O5V2, 2D form, uniaxial strain of +1.5% parallel to the shortest primitive vector | HSE06 | calculated minimum direct band gap 3.956 eV
monoclinic GaO3Sc [Cm] | r2SCAN+D3(BJ) | calculated energy band gap 3.5 eV
HfSSe [P3m1] | LDA (remark: doubtful: it includes the strain energy of another functional's geometry) | enthalpy of formation -1.5 eV per atom
orthorhombic O3PbRu [Imma] | HSEsol | calculated energy band gap 0.0 eV
cubic Ni2RuSi [Fm-3m] | MACE-MPA-0 (machine-learned potential) | enthalpy of formation 0.0 eV per atom
trigonal C2SiTa [P3m1] | PBEsol | frequency of the lowest Γ-point optical mode (negative values denote imaginary frequencies) 62.62 cm-1
trigonal Al2BN3 [P3m1] | PBEsol | density 3.291 g/cm3 | average nearest-neighbor distance 1.722 Å | length of lattice vector a 2.940 Å | unit cell dimension c 7.202 Å | average nearest-neighbor distance at the 4-coordinate B site 1.712 Å
hexagonal ClLi [P63/mmc] | RPBE+D3 (remark: without LO-TO splitting) | top zone-centre optical mode 419 cm-1; vs measured: ClLi (Fm-3m): highest zone-centre phonon 201 cm⁻¹ (film, far-infrared transmission)
Ti3AlC [Pm-3m] | LDA | average volume per atom 14 Å^3/atom
cubic BH4K [F-43m], uniaxial strain ∥ [110]: +2% | PBE | frequency of the lowest Γ-point optical mode (negative values denote imaginary frequencies) 153.0 cm-1 | mean high-frequency relative permittivity 2.286 | n∞ (orientational average) 1.512; vs measured: unstrained BH4K (cubic, F-43m): refractive index 1.494 (at 589 nm)
hexagonal NbSTe [P-6m2] | PBE+D3(BJ) | average volume per atom 22 Å^3/atom
trigonal N4Nb2TaZr [P3m1], -1.2% (0001) biaxial strain | r²SCAN | length of lattice vector a 2.973 Å | unit cell dimension c 11.24 Å | density 9.924 g/cm3 | average nearest-neighbor distance 2.199 Å | shortest N nearest-neighbour distance 2.172 Å | distance from nitrogen to the furthest atom in its first coordination sphere 2.271 Å
wurtzite CdS [P63mc] | PET-OMAD-S+D3(BJ) (machine-learned potential) | elastic stiffness constant C44 13.40 GPa | ν_VRH 0.390 | isotropic aggregate VP 4.137 km/s | vt (polycrystal) 1.755 km/s | elastic Debye temperature θD 204.7 K; vs measured: C44 14.9 GPa, Poisson's ratio 0.38 (hexagonal, polycrystal, 293 K), longitudinal speed of sound 4.5 km/s (single crystal, 300 K, piezoelectrically active mode), transverse speed of sound 1800 m/s (hexagonal, point group 6mm, single crystal, shear mode), Debye temperature 215 K (hexagonal)
rhombohedral AlCr2NbSe6 [R3], +0.75% (0001) biaxial strain | HSE06 | calculated energy band gap 0.0 eV
rhombohedral Cl3I3Rb2W [R3m] | PBE | electronic density of states near the Fermi level (within about 0.2 eV) 1.153 states/eV per atom
trigonal Mo3SeTe7W [P3m1], +0.75% (0001) biaxial strain | r2SCAN+rVV10 | strain perpendicular to the (0001) plane -0.376 %